DFT results

| compound | space group | case | expt. | method | remark | result |
|---|---|---|---|---|---|---|
| Rb₂CsKAg₄Se₄ | C2/m, monoclinic | - | - | r2SCAN | - | reciprocal of the direction-averaged inverse hole effective mass 0.178 m0 |
| Cu₂InBTe₃Se | P1, triclinic | - | - | PBEsol | - | computed band gap 0.51 eV |
| BaY2O2 | I4/mmm | - | - | LDA | - | computed band gap 0.00 eV |
| Sr₂CaAl | P4mm, tetragonal | - | - | r2SCAN | doubtful | Fermi-surface average of v_F 3.662 10⁵ m/s |
| Sc₂InAlN₄ | Cmmm, orthorhombic | (100) in-plane biaxial strain of -3%, no out-of-plane cell relaxation | - | r2SCAN | - | E(ε) − E(0) 36.25 meV/atom; average in-plane normal stress (+ tensile, − compressive) -18.34 GPa |
| α-quartz silicon dioxide | - | uniaxially strained by +1% along [0001] | - | r2SCAN | - | mean transverse strain ε_trans -0.111 % |
| Cs₂Rb₂AuBr₃ | Cmmm, orthorhombic | - | - | r2SCAN+D4 | doubtful | reciprocal of the direction-averaged inverse hole effective mass 2.237 m0 |
| NbCoPd | Imm2, orthorhombic | - | - | AM05 | - | density of electronic states g(E) within roughly 0.2 eV on either side of the Fermi level 0.723 states/eV per atom; Fermi-surface average of v_F 2.913 10⁵ m/s |
| MgZrO₃ (magnesium zirconium trioxide) | R32, rhombohedral | - | - | PBEsol+U | - | cell volume per atom 12.4 Å^3/atom |
| HfV3S6 | R-3 | - | - | PBEsol | - | bulk elastic modulus 61 GPa |
| NiAs-type scandium monotelluride | - | - | - | r2SCAN | doubtful | Fermi-surface average of v_F 2.993 10⁵ m/s |
| Ba₂Cu₂CoO₂Se₂ | I4/mmm, tetragonal | - | - | PBEsol | - | lowest zone-centre optic mode frequency (negative when imaginary) 61.07 cm⁻¹ |
| Ca₂CuO₃ (dicalcium cuprate) | Immm, orthorhombic | uniaxially strained by -3% along [100] | unstrained Ca2CuO3 (Immm): band gap 1.7 eV (electron spectroscopy) | PBEsol+DMFT | - | computed band gap 1.03 eV |
| La₄NiIn₃ | Pmm2, orthorhombic | - | - | vdW-DF2 | - | formation energy per atom -0.39 eV atom⁻¹ |
| Sn₃O₄ (tritin tetraoxide) | P2₁/c, monoclinic | uniaxially strained by -1% along [001] | - | rVV10 | - | E(ε) − E(0) 0.403 meV/atom; axial stress under uniaxial loading (tensile positive) -0.725 GPa |
| monoclinic copper germanium sulphide | - | - | band gap 1.59 eV (exciton photoluminescence) | HSE06 | - | computed band gap 1.35 eV |